Simulation summary

ordered Hf₀.₅Zr₀.₅Se₂ (space group P4̄m2) by GLLB-SC => electron effective mass 0.49 m_e
wurtzite CdS, -2.4% biaxial strain in the (0001) plane, other dimensions held by PET-MAD-S 1.6+D3(BJ) (machine-learned potential) => energy relative to the unstrained cell 13.12 meV/atom, mean in-plane stress, positive in tension -3.659 GPa
CdSbSnI (space group Pmmn), at 0.5 GPa by PBE+D3(BJ) => longest distance from Sn to its first shell of neighbours 3.449 Å, change in volume -1.550 %
Pb₃HfZr₂O₉ (space group Cmmm) by r2SCAN => volume 14 Å³/atom
BaAl₂SnO₆ (space group R32), at 4.5 GPa by PET-OMat-S+D3(BJ) (machine-learned potential) => volume 11 Å³/atom
GaInO₃ (space group R3̄c) by PBE => density 6.891 g/cm³, mean distance to the nearest neighbour 2.023 Å, lattice constant a 5.384 Å, lattice constant c 13.39 Å, mean distance from the Ga site to its 6 nearest neighbours 2.010 Å
Ag2GaAlS4 (space group Ama2) by r2SCAN => computed band gap 0.4 eV
Ni3Ga (space group Pm-3m) by CHGNet 0.3.0 (machine-learned potential) => lowest optical phonon at the zone centre (negative if imaginary) 125.9 cm⁻¹
orthorhombic LaTaO₄ by PBEsol => density 7.872 g/cm³, mean distance to the nearest neighbour 2.020 Å, lattice constant a 3.945 Å, lattice constant b 14.65 Å, lattice constant c 5.603 Å, mean distance from the La site to its 7 nearest neighbours 2.515 Å [experiment: a = 3.946, b = 14.706, c = 5.664 Å (diffraction, on the paper's own axes)]
ZrTiO4 (space group Cm), +1% biaxial strain in the (001) plane by PBEsol => electron effective mass 1.36 m_e
FeMgO₂ (space group C2/m) by PBE (remark: not the ground state) => largest spin moment on one atom 3.321 μB
CdGeCS (space group Pmm2) by PBEsol (remark: without LO-TO splitting) => highest zone-center phonon 721 cm-1
Pd₈In₃Sn (space group P6̄m2), at 4 GPa by r2SCAN => lattice constant a 4.504 Å, lattice constant c 11.16 Å, density 11.14 g/cm³, mean distance to the nearest neighbour 2.663 Å, shortest distance from Sn to its first shell of neighbours 2.600 Å, longest distance from Sn to its first shell of neighbours 2.950 Å
B1 YN by PBE => shear modulus (Hill average) 120.9 GPa, Young's modulus (Hill average) 289.4 GPa, elastic constant C11 314.5 GPa, elastic constant C12 81.61 GPa, elastic constant C44 124.0 GPa
ordered In₀.₅Al₀.₅N (space group P4̄m2) by PET-OMAD-S+D3(BJ) (machine-learned potential) => volume 13 Å³/atom
ZrCrN₂ (space group P6̄m2) by MS2 (remark: not the ground state) => magnetic moment 0.7 μB/atom
LiBiTeO₆ (space group Imma) by PBEsol => electron effective mass 0.37 m_e
Heusler MnPd₂Ge, +3% biaxial strain in the (001) plane by PBEsol => density of states within about 0.2 eV of the Fermi level 0.594 states/eV per atom, mean Fermi velocity 4.723 10⁵ m/s, spin polarisation near the Fermi level -19.39 %, largest spin moment on one atom 3.732 μB, energy relative to the unstrained cell 1.758 meV/atom, mean in-plane stress, positive in tension 0.625 GPa
Bi₂SbTe₃ (space group P3m1) by LDA => formation energy -0.1 eV/atom
Na₃ErV₂O₈ (space group P2₁/c) by PBE+U => formation energy -2.7 eV/atom
Sc₅InN₆ (space group P2/m), -1% uniaxial strain along [010] by PBE => lattice constant a 5.581 Å, lattice constant b 3.187 Å, lattice constant c 7.876 Å, density 5.023 g/cm³, mean distance to the nearest neighbour 2.242 Å, shortest distance from N to its first shell of neighbours 2.218 Å
CoPt₂NiSi₄ (space group Pm) by MACE-MPA-0 (machine-learned potential) (remark: without LO-TO splitting) => highest zone-center phonon 382 cm-1
c-TiS₂, -0.75% biaxial strain in the (001) plane by MACE-MPA-0 (machine-learned potential) => volume 20 Å³/atom [experiment: unstrained TiS2 (C2/m): volume 39.12 Å³/atom (diffraction)]
ordered Ga₁.₅Al₁.₅NP₂ (space group Cm), +1.6% biaxial strain in the (010) plane by SevenNet-0+D3(BJ) (machine-learned potential) => energy relative to the unstrained cell 3.662 meV/atom, mean in-plane stress, positive in tension 2.124 GPa
ordered PbS₀.₂₅Se₀.₅Te₀.₂₅ (space group Pmm2) by WC => lowest optical phonon at the zone centre (negative if imaginary) -31.02 cm⁻¹
NbMoSe3Te (space group P3m1) by r2SCAN+D3(BJ) => lattice constant a 3.430 Å, lattice constant c 13.22 Å, density 6.821 g/cm³, mean distance to the nearest neighbour 2.596 Å, shortest distance from Te to its first shell of neighbours 2.777 Å, longest distance from Te to its first shell of neighbours 2.777 Å
WHf₂ReS₅Se₃ (space group Pm) by PBE+D3(BJ) => density of states within about 0.4 eV of the Fermi level 0.423 states/eV per atom
zinc-blende AlP (space group F-43m), +0.75% uniaxial strain along [001] by LDA (remark: without LO-TO splitting) => highest zone-center phonon 439 cm-1 [experiment: unstrained AlP (F-43m): zone-centre TO phonon 54.6 meV (300 K)]
TaV₂MoSe₆ (space group R3) by MS2 (remark: doubtful) => density of states within about 0.2 eV of the Fermi level 0.346 states/eV per atom, spin polarisation near the Fermi level 79.85 %, largest spin moment on one atom 2.030 μB
Ti2Sn (space group P63/mmc), +1% biaxial strain in the (0001) plane, other dimensions held by PBE (remark: doubtful) => density of states within about 0.2 eV of the Fermi level 0.621 states/eV per atom
ordered Ge₁.₅Sn₁.₅N₄ (space group Cc) by HSE06 => computed band gap 2.2 eV
Ga2Al2PSb3 (space group Pm), +2.25% biaxial strain in the (001) plane, other dimensions held by MACE-MPA-0+D3(BJ) (machine-learned potential) => lowest optical phonon at the zone centre (negative if imaginary) 52.82 cm⁻¹